NaLaCd4P4 (#10)
functional: HSE06@PBE
calculated Eg: 1.5 eV

rhombohedral WS2, 2D slab, 1 monolayer
functional: DFT-LDA
ionization potential: 5.9 eV
measured: WS2 (R3m): ionisation energy 5.74 eV (film, 1 layer)